Computed values

When GeSiO4 (F-43m) is calculated with LAK, the calculated band gap is 4.9 eV.
We ran Buckingham (force field) on titania (P3_121, No. 152) and found that its volume is 21 Å³/atom. Experiment gives TiO2 (P42/mnm) a volume of 10.41 Å³/atom (diffraction).
When PbMgSeTe (R3m, No. 160) is calculated with PBE, the lowest optical phonon at the zone centre (negative if imaginary) is 57.52 cm⁻¹.
We ran PBEsol on In3GaO6 (R3, No. 146) (+1% equibiaxial strain in (0001)) and found that its electron effective mass is 0.15 m_e.
When FeNiB2 (Pmc2_1, No. 26) (uniaxial [100] strain of -1.5%) is calculated with PBE, the energy relative to the unstrained cell is 2.056 meV/atom and the uniaxial stress, positive in tension is -4.604 GPa.
When Sn4GePb7 (Cm, No. 8) is calculated with r²SCAN+rVV10, the density of states within about 0.4 eV of the Fermi level is 0.221 states/eV per atom.
When Ga2NP (P-3m1, No. 164) is calculated with r2SCAN, the density of states within about 0.2 eV of the Fermi level is 0.311 states/eV per atom and the mean Fermi velocity is 9.449 10⁵ m/s.
We ran PBEsol on MnNbSi2 (P2_1, No. 4) and found that its shortest distance from Mn to its first shell of neighbours is 2.286 Å and its longest distance from Mn to its first shell of neighbours is 2.286 Å.
We ran SevenNet-l3i5+D3(BJ) (machine-learned potential) on CdZnSeTe (Pmm2) (-2.4% biaxial strain in the (100) plane) and found that its volume is 28 Å³/atom.
We ran PBE on Sn3Si2 (R3m) and found that its formation energy is 0.2 eV/atom.
We ran PBE+D3(BJ) on Li2FCl (P4/mmm) and found that its formation energy is -2.4 eV/atom.
We ran PBE on AuCuCl2 (P3m1, No. 156) and found that its lattice constant a is 3.762 Å, its lattice constant c is 7.341 Å, its density is 6.117 g/cm³ and its mean distance to the nearest neighbour is 2.318 Å.